Simulation summary

monoclinic ordered Hf0.5Ti0.5Si (010) (P2_1/m) (3.7-Å-thick slab) was studied in PBE, where its electronic DOS in a window of about ±0.2 eV centered on the Fermi energy equals 0.716 states/eV per atom. The (001) surface of RhCo (C2/m) (11.8 Å film) was studied in PBEsol, where its mean nearest-neighbor separation equals 2.503 Å, its film thickness measured between the outermost atomic centers equals 10.18 Å and its minimum nearest-neighbour distance equals 2.455 Å. Experimentally, NiSi (Pnma) has a work function of 4.84 eV (approximate value). B31 nickel monosilicide (001) (8.3-Å-thick slab) was studied in PBEsol, where its electron work function equals 4.47 eV. orthorhombic LiBiI4 (Imma) was studied in PBE+D3(BJ) (remark: doubtful: it includes the strain energy of another functional's geometry), where its E_form equals -0.99 eV/atom. Within PBEsol, a Fe_Ti center in quadruple perovskite CCTO (12.5% Fe substitution) (remark: doubtful: the moment doesn't fit the electron count, so bands are partly filled on this k-mesh) is found to have a net magnetic moment of the simulation cell (spin only) of 2.407 Bohr magnetons and a largest local magnetic moment (spin contribution) of 1.738 Bohr magnetons. Within LDA, rhombohedral ordered In0.4Ga0.6P (11-20) (R3m) (7.9-Å-thick slab) is found to have an electron affinity (EA) of 4.21 eV. Experimentally, WSSe (R3m) has an optical gap of 1.84 eV (film, 1 layer, photoluminescence band centre). Within HSE06@PBE, a free-standing 2D crystal of rhombohedral WSSe (R3m) (thickness of 2 layers) is found to have a computed bandgap energy of 1.56 eV. XA-type Cr2CoAl (110) (8.1-Å-thick slab) was studied in PBEsol (remark: doubtful), where its electron work function equals 4.76 eV.